Computed values

formula & space group & case & method & remark & calculated smallest direct gap [eV] & measured \\
\hline
InAlBN3 & P3m1 & - & HSE06@PBE & - & 1.977 & - \\
GaSc$_3$N$_4$ & Cmmm & - & GW (G0W0@PBE) & - & 1.435 & - \\
Na2LiS3 & Amm2 & +2% biaxial strain in the (001) plane, other dimensions held & PBE & - & 1.609 & - \\
GeSi5C6 & P3m1 & - & GFN1-xTB (tight binding) & - & 3.100 & - \\
Al$_2$GaInO$_6$ & Cm & biaxial ε$_∥$ = -0.5%, (001) plane & LDA & - & 2.726 & - \\
Al$_2$Ga$_3$BN$_6$ & Cm & - & optB88-vdW & - & 3.034 & - \\
Al$_3$GaO$_6$ & Cm & - & PBE & - & 3.889 & Al3GaO6 (alloy, R-3c): band gap 7.88 eV (film, XPS energy-loss onset) \\
C & Fd-3m & - & GW (G0W0@LDA) & - & 7.315 & smallest direct gap 7.3 eV (diamond, Γ25'v to Γ15c) \\
Ge$_3$Si$_3$N$_8$ & Pm & biaxial ε$_∥$ = -0.75%, (001) plane & PBEsol & - & 3.396 & - \\
ScF$_3$ (scandium trifluoride) & R$\bar{3}$c & - & PBEsol & - & 6.223 & - \\
Pb$_2$CdMgO$_4$ & P4mm & - & rev-vdW-DF2 & - & 1.504 & - \\
ZnCdO$_2$ & P3m1 & external pressure of 10 GPa & PBE+U & - & 0.215 & - \\
GaIn$_2$P$_3$ & P3m1 & biaxial ε$_∥$ = +0.5%, (0001) plane & HSE06@PBE & - & 1.282 & - \\
ZnMgCl$_4$ & P$\bar{4}$m2 & +2% [110] uniaxial strain, lateral dimensions fixed & HSE06@PBE & - & 5.580 & - \\
Cd$_2$MgS$_2$Se & P3m1 & biaxial ε$_∥$ = -0.8%, (11$\bar{2}$0) plane & r2SCAN & - & 1.611 & - \\
PbHfBa$_2$O$_6$ & Cmmm & lattice fixed to that of Sr$_2$HfPbO$_6$ & GW (G0W0@PBE) & - & 1.886 & - \\
SnGeO4 & R-3m & on the lattice of SnSiO4 & r2SCAN & - & 3.925 & - \\
Ge$_5$SiN$_8$ & Pm & uniaxially strained by +1% along [001] & HSE06@PBE & - & 3.669 & - \\
Sn$_2$Ge$_3$Si$_3$ & Cm & +2.4% [100] uniaxial strain, lateral dimensions fixed & r2SCAN & doubtful: the gap is so narrow that the bands may be crossed or inverted & 0.098 & - \\
Cd$_3$MgS$_2$Se$_2$ & Amm2 & biaxial ε$_∥$ = +1.2%, (010) plane & r2SCAN & - & 1.617 & - \\
LaSiGeTaO$_8$ & I$\bar{4}$m2 & biaxial ε$_∥$ = +0.75%, (100) plane & PBEsol & - & 3.095 & - \\
GaInN$_2$ & P3m1 & uniaxially strained by -2% along [11$\bar{2}$0] & PBE0@PBE & - & 1.904 & In0.5Ga0.5N (alloy, wurtzite, P63mc): band gap 1.75 eV (film, 295 K, optical absorption) \\
BN (boron nitride) & P6$_3$/mmc & NiAs-type starting geometry & LDA & - & 5.446 & BN (hexagonal (layered), P63/mmc): smallest direct gap 6.42 eV (film, 300 K, photocurrent excitation spectroscopy) \\
Al$_2$InP$_3$ & I$\bar{4}$m2 & lattice fixed to that of InAl$_2$As$_3$ & GW (G0W0@PBE) & - & 2.282 & - \\